Crystal  Space group  System  Functional  Remark  Result  measured
ScGe₂SbS₅  -  isolated sheet  LDA (VWN)  doubtful: the result may have an error that comes from the set-up or the analysis  CBM effective mass 1.36 m0  -
Al4B4P5As3  P3m1  -  MACE-MPA-0 (machine-learned potential)  -  K0 96 GPa  -
CdZnIn₄O₈  F-43m  -  MS2  -  calculated band gap 1.27 eV  -
rutile HfO₂  -  +1.5% biaxial strain in the (001) plane  LDA  -  lowest optical-branch frequency at the BZ center (negative for an imaginary mode) 100.3 cm⁻¹  -
InGaNAs  R3m  -  PBE  -  K0 76 GPa  -
InAlO₃  R3c  +0.75% uniaxial strain along [1-100]  PBEsol  -  calculated smallest valence-to-conduction band gap at the same k-point 2.364 eV  -
pyrite-type TiO2  Pa-3  -  HSE06  -  calculated band gap 2.84 eV  TiO2 (anatase, I41/amd): band gap 3.3 eV (powder, UV-vis diffuse reflectance)
GaAlSb₂  C2/m  -  PBE  -  lowest optical-branch frequency at the BZ center (negative for an imaginary mode) 36.44 cm⁻¹  -
Ru  P6₃/mmc  -  r²SCAN  -  lowest optical-branch frequency at the BZ center (negative for an imaginary mode) 107.0 cm⁻¹  -
Ni3Al4  C2/m  +2.4% biaxial strain in the (100) plane, other dimensions held  PET-OMAD-S (machine-learned potential)  -  elastic strain energy 11.70 meV/atom; mean in-plane stress σ∥ (positive = tensile) 5.297 GPa  -
WMo  Cmmm  -1% biaxial strain in the (100) plane  PBEsol  -  atomic volume 15.3 Å3/atom  -
Ga₂Al₃P₄As  R3m  -  MACE-MPA-0 (machine-learned potential)  -  atomic volume 21.2 Å3/atom  -
SiGe  P2₁/m  -  Tersoff (force field)  -  atomic volume 21.3 Å3/atom  -
wurtzite-stannite Cu₂MnGeS₄  -  +1.5% shear strain between [001] and [100]  PBE  -  ⟨dNN⟩ 2.297 Å; minimum distance from Cu to its nearest neighbors 2.300 Å; distance from copper to the furthest atom in its first coordination sphere 2.329 Å  -
Sn₅SiGe₆  P31m  -1% biaxial strain in the (0001) plane  PW91  -  calculated band gap 0.00 eV  -
VNb5N6  P-6m2  -2% biaxial strain in the (11-20) plane  PBE  -  strain perpendicular to the (11-20) plane 1.321 %  -
In₂Sc₄N₃Sb₃  P3m1  -  rVV10  -  atomic volume 22.3 Å3/atom  -
RbO  P-62m  -  WC  -  formation energy from the elements -1.19 eV/atom  Rb2O2 (Immm): formation enthalpy -472 kJ/mol, or -1.223 eV/atom (298 K)
Ge2Si3  R-3m  -  HSE06  -  calculated band gap 0.89 eV  -
ScTaO4  Cmc21  +2% biaxial strain in the (001) plane  PBEsol  -  elastic strain energy 8.849 meV/atom; mean in-plane stress σ∥ (positive = tensile) 6.053 GPa  -
BaAl₂HfO₆  R32  -  PW91  -  calculated band gap 3.21 eV  -
MnAsTe₃  C2/m  -  rev-vdW-DF2  -  average DOS within approximately ±0.2 eV of the Fermi level 0.550 states/eV per atom; highest spin magnetic moment among all atomic sites 2.658 Bohr magnetons  -
NbWMo₂S₈  P3m1  +2.25% biaxial strain in the (0001) plane  PBE+D3(BJ)  -  atomic volume 18.3 Å3/atom  -
Y₂ScInN₄  Cm  +2% biaxial strain in the (001) plane  r²SCAN  -  calculated band gap 1.38 eV  -